We ran DFT (LDA) on Cs₂KRbCa₄Sb₄ (I4mm, No. 107) (uniaxial strain ∥ [100]: -0.5%) and found that its mean atomic volume is 38.5 A^3/atom.

We ran DFT-PBEsol on cristobalite-type BAsO₄ (I4̄, No. 82) (+2.4% equibiaxial strain in (110)) and found that its mean atomic volume is 12.0 A^3/atom. Experimentally, unstrained BAsO4 (I-4) has a volume of 11.26 Å³/atom (diffraction).